{"compound": "rhombohedral ordered Sn0.5Ge0.25Si0.25", "space_group": "R3m", "method": "PET-OMat-S (machine-learned potential)", "volume [Å³ per atom]": 29.0}
{"compound": "orthorhombic ordered Ge0.5Si0.5O2", "space_group": "C222_1", "method": "vdW-DF2", "volume [Å³ per atom]": 14.3}
{"compound": "hexagonal SrCuSb", "space_group": "P6_3/mmc", "method": "WC", "volume [Å³ per atom]": 25.4}
{"compound": "tetragonal Zr2TiSiO8", "space_group": "I-4m2", "method": "MACE-MPA-0 (machine-learned potential)", "volume [Å³ per atom]": 12.1}
{"compound": "monoclinic HfSnGeSiO8", "space_group": "C2", "method": "PBEsol", "volume [Å³ per atom]": 19.0}
{"compound": "monoclinic NbS2Cl2", "space_group": "C2/m", "method": "SevenNet-0+D3(BJ) (machine-learned potential)", "volume [Å³ per atom]": 19.9, "experimental value": "volume = 21.75 Å³/atom (diffraction)"}
{"compound": "SnSiGe2", "space_group": "R3m", "method": "PET-OMat-S (machine-learned potential)", "volume [Å³ per atom]": 25.8}
{"compound": "tetragonal YScN2", "space_group": "P4/mmm", "method": "PBEsol", "volume [Å³ per atom]": 12.8}
{"compound": "monoclinic ordered Hf0.5Ti0.5O2", "space_group": "C2/m", "method": "PBEsol", "volume [Å³ per atom]": 12.6}
{"compound": "rhombohedral SrCdF4", "space_group": "R-3m", "method": "MACE-MPA-0 (machine-learned potential)", "volume [Å³ per atom]": 15.4}
{"compound": "cubic gold (Au)", "space_group": "Im-3m", "method": "PBEsol", "volume [Å³ per atom]": 17.4, "experimental value": "Au (Fm-3m): volume = 16.96 Å³/atom (diffraction)"}
{"compound": "monoclinic FePtGeSi", "space_group": "P2_1", "method": "PBE", "remark": "doubtful", "volume [Å³ per atom]": 14.2}
{"compound": "monoclinic Pb6SeS5", "space_group": "C2/m", "method": "PET-OMat-S (machine-learned potential)", "volume [Å³ per atom]": 27.6}
{"compound": "triclinic Ga7As3PSb3", "space_group": "P1", "method": "PBE", "volume [Å³ per atom]": 25.7}
{"compound": "Al3Ga2As3Sb2", "space_group": "R3m", "method": "PBE", "volume [Å³ per atom]": 26.1}
{"compound": "CdZn3SeS2Te", "space_group": "Pmm2", "method": "PET-OMat-S (machine-learned potential)", "volume [Å³ per atom]": 24.7}